First-principles data

## Ru5TaSi4 (space group P4/mmm)
DFT (PBEsol) results
remark: without LO-TO splitting
ω_max(Γ): 458 1/cm

## BiBaO2I (space group I4mm)
r2SCAN+D3(BJ) results
volume per atom: 24 Å^3/atom
experimental value: BiBaO2I (Cmcm): volume 24.69 Å³/atom (diffraction)

## Co2Mo (space group Immm)
PET-OMat-S (machine-learned potential) results
heat of formation: 0.1 eV atom⁻¹

## HfPdGe (space group P-6m2)
DFT (PBEsol) results
lowest optical-branch frequency at the BZ center (negative for an imaginary mode): 98.24 1/cm
phonon-limited in-plane resistivity ρ_ab at 300 K: 36.79 μΩ·cm
phonon-limited resistivity along the c axis at 300 K: 15.43 μΩ·cm
λ_ep: 0.423
average distance an electron travels between collisions at 300 K: 7.348 nm

## Sn3GeO8 (space group Immm)
r2SCAN+rVV10 results
computed E_g: 1.8 eV

## Pd3NbMg2 (space group P4/mmm)
DFT (PBEsol) results
C33: 168.3 GPa
C44: 85.57 GPa
Drude plasma energy ħω_p averaged over directions: 5.279 eV
basal-plane Drude plasma energy ħω_p: 5.229 eV
c-axis Drude plasma frequency: 5.377 eV
mean ρ_0 × λ over crystal directions: 11.61 10⁻¹⁶ Ω m²

## LaAuSe2 (space group Pnnm)
WC results
volume per atom: 27 Å^3/atom

## SnGeSeTe (space group R3m), at 1.5 GPa
PET-OMat-S (machine-learned potential) results
lattice thermal conductivity (κ_xx + κ_yy + κ_zz)/3 at 300 K: 2.091 W/(m K)
lattice thermal conductivity κ_⊥ (normal to c) at 300 K: 2.205 W/(m K)
c-axis κ_lat at 300 K: 1.864 W/(m K)
isotopically pure lattice thermal conductivity κ_pure at 300 K, averaged over x, y and z: 2.117 W/(m K)

## CGe8Si3 (space group P3m1)
DFT-LDA results
volume per atom: 20 Å^3/atom

## NiSi2 (space group Fm-3m)
MS0 results
volume per atom: 13 Å^3/atom
experimental value: volume 13.17 Å³/atom (diffraction)

## Zn2CdSSe2 (space group I-4m2)
mBEEF results
volume per atom: 24 Å^3/atom

## GePb4C4Sn (space group I-4)
DFT (PBEsol) results
G_H: 50.74 GPa
Young's modulus E in the Hill approximation: 126.8 GPa
C11: 140.9 GPa
C12: 50.39 GPa
C13: 61.31 GPa
C33: 131.5 GPa

## InCu5P (space group P4/mmm)
PET-OMat-S (machine-learned potential) results
C44: 34.57 GPa
ν_VRH: 0.351
longitudinal wave velocity of the polycrystalline aggregate: 4.510 km/s
transverse sound velocity v_t of the polycrystalline aggregate: 2.162 km/s
Debye temperature (elastic): 299.9 K

## SnLa3 (space group I4/mmm)
PET-OMAD-S (machine-learned potential) results
heat of formation: -0.6 eV atom⁻¹

## Sn5SSe2Te2 (space group R-3m), on the lattice of Pb5SSe2Te2
HSE06 hybrid DFT results
computed direct gap E_g,dir: 0.209 eV

## NiAgP (space group F-43m)
DFT (PBEsol) results
bulk modulus B_0: 141 GPa

## NaLa2TaO6 (space group P21/c), +3% uniaxial strain along [100], other dimensions held
r2SCAN meta-GGA results
lowest optical-branch frequency at the BZ center (negative for an imaginary mode): 54.93 1/cm
average ε_∞: 4.173
zero-frequency electronic refractive index (directional average): 2.043

## SnAg2MgSe4 (space group I-4)
DFT (PBEsol) results
volume per atom: 27 Å^3/atom

## NiAs-type MgTe (space group P63/mmc), -1.5% biaxial strain parallel to (11-20)
DFT (PBEsol) results
volume per atom: 25 Å^3/atom
experimental value: unstrained MgTe (P63mc): volume 32.42 Å³/atom (diffraction)

## CsCl-type AlRu, -1.5% [111] uniaxial strain
rev-vdW-DF2 results
remark: without LO-TO splitting
ω_max(Γ): 330 1/cm

## Hf3GeO8 (space group Pmmm)
HSE06 hybrid DFT results
heat of formation: -3.0 eV atom⁻¹

## SrSiAs2 (space group I-42d)
mBEEF results
heat of formation: -0.7 eV atom⁻¹

## NbWCSi (space group Pmm2)
HSE06 hybrid DFT results
computed E_g: 0.0 eV

## KNaTiF6 (space group P312), +1% biaxial strain in the (10-10) plane
DFT (PBEsol) results
computed direct gap E_g,dir: 5.167 eV